Computed values

According to QSGW with the vertex, vacancy-ordered double perovskite rubidium hexaiodoplatinate(IV) has a bandgap E<sub>g</sub> (QSGW + vertex) of 1.84 eV and a smallest direct gap in vertex-corrected quasiparticle self-consistent GW of 1.84 eV. In experiments on it, the optical gap is 1.33 eV (powder) and the band gap is 1.33 eV (powder). According to QSGW with the vertex, ZrSeS (P3m1) has a bandgap E<sub>g</sub> (QSGW + vertex) of 1.58 eV and a smallest direct gap in vertex-corrected quasiparticle self-consistent GW of 2.25 eV. Experimentally, ZrSeS (P-3m1) has a band gap of 1.46 eV (single crystal, n-type, approximate). At the QSGW with the vertex level, BaSrNH (R3m) shows a bandgap E<sub>g</sub> (QSGW + vertex) of 3.08 eV and a smallest direct gap in vertex-corrected quasiparticle self-consistent GW of 3.19 eV. According to QSGW with the vertex, NaSbTe<sub>2</sub> (P6<sub>3</sub>/mmc) has a bandgap E<sub>g</sub> (QSGW + vertex) of 0.94 eV and a smallest direct gap in vertex-corrected quasiparticle self-consistent GW of 1.24 eV. Experiment gives NaSbTe2 (alloy, Fm-3m) a band gap of 0.47 eV. According to QSGW with the vertex, LiBeSb (F-43m) has a bandgap E<sub>g</sub> (QSGW + vertex) of 1.74 eV and a smallest direct gap in vertex-corrected quasiparticle self-consistent GW of 2.81 eV. At the QSGW with the vertex level, LiScSe<sub>2</sub> (Fd-3m) shows a bandgap E<sub>g</sub> (QSGW + vertex) of 2.41 eV and a smallest direct gap in vertex-corrected quasiparticle self-consistent GW of 2.41 eV. According to QSGW with the vertex, beta-trimagnesium diarsenide has a bandgap E<sub>g</sub> (QSGW + vertex) of 1.98 eV and a smallest direct gap in vertex-corrected quasiparticle self-consistent GW of 2.10 eV. When Mg3As2 (cubic, Ia-3) is measured, the band gap is 2.6 eV.